First-principles data

HISS gives Pb2Cd2S3Te (R3m) a calculated bandgap of 1.27 eV.

DD-RSH-CAM predicts that Cs3AuBr2 (I4/mmm) (lattice parameters set to Cs3AuI2 values) has a calculated smallest direct gap of 4.805 eV.

r2SCAN meta-GGA predicts that CuAl2-type Zr2Ni has a volume per atom of 18.3 Å³/atom. When it is measured, the volume is 18.32 Å³/atom (diffraction).

r²SCAN+rVV10 predicts that RuSeF (P3m1) has a total magnetic moment per atom of 0.33 μ_B/atom.

HISS gives Mg2Rh (C2/c) a volume per atom of 16.2 Å³/atom.

rev-vdW-DF2 gives Zr5Hg (P4/mmm) a formation energy from the elements of -0.09 eV per atom.

RPA@r²SCAN gives LiRuPdIn (F-43m) a formation energy from the elements of -0.14 eV per atom.

HISS predicts that V3Zn4 (P6/mmm) has a calculated bandgap of 0.00 eV.

HSE06 hybrid DFT predicts that Ba4Te3O (Pm-3m) has a C44 of 14.27 GPa, a ν_VRH of 0.250, a polycrystalline longitudinal sound velocity of 3.470 km s⁻¹, a v_t (polycrystal) of 2.003 km s⁻¹ and a Debye temperature (elastic) of 194.3 K.

HSE06 hybrid DFT predicts that La4N2S3 (C2/c) (uniaxially strained by -3% along [010]) has a calculated smallest direct gap of 2.720 eV.

optB88-vdW gives Pb4SSe2Te (C2/m) a minimum optical phonon frequency ω_min at the Γ point (imaginary modes negative) of -27.80 cm^-1.

PBEsol+DMFT gives Rh3PtGa2 (P2/m) a largest long-lived d-shell local moment in the paramagnetic state of 0.094 μ_B, a largest instantaneous d-electron local moment of 1.226 μ_B and a quasiparticle mass enhancement 1/Z of 1.126.

DFT (PBEsol) gives Cu2ZnGeSe2Te2 (Fmm2) a Debye temperature (elastic) of 241.6 K.

HSE06 hybrid DFT predicts that CaZnPH (R-3m) has a minimum optical phonon frequency ω_min at the Γ point (imaginary modes negative) of 93.69 cm^-1.

GW (G0W0 from r²SCAN) gives CsRbGe2F6 (Pm) a calculated bandgap of 6.42 eV.

evGW0@r²SCAN predicts that KAu2PSe4 (I222) (at 4.5 GPa) has a calculated smallest direct gap of 1.115 eV.

DFT-LDA predicts that ordered Sn0.375Si0.625 (P-43m) has a volume per atom of 24.1 Å³/atom.

DFT-LDA predicts that HfPt2 (Fmmm) has a D(E) averaged from about 0.4 eV below to about 0.4 eV above E_F of 0.642 states/eV per atom.

HSE06 hybrid DFT gives SrCdF4 (Cmc2_1) a calculated bandgap of 5.69 eV.

HSEsol predicts that Ti3In2Al (P4/mmm) has a volume per atom of 17.4 Å³/atom.

HSE06 hybrid DFT gives Ag2Al2Se3Te (C2) (ε_biax = -3% in the (001) plane, all other strains zero) a calculated bandgap of 2.40 eV.

PET-OMAD-S (machine-learned potential) gives Pt2RhAuZn2 (I4/mmm) a formation energy from the elements of -0.30 eV per atom.

WC gives ordered Sc0.5Al0.5N (P-4m2) (at 8 GPa) a volume per atom of 11.8 Å³/atom.

r2SCAN meta-GGA predicts that KAsF4 (C2) (+1.5% biaxial strain in the (001) plane) has a minimum optical phonon frequency ω_min at the Γ point (imaginary modes negative) of 88.13 cm^-1, a mean high-frequency relative permittivity of 2.122 and a static refractive index n(0) averaged over directions of 1.457.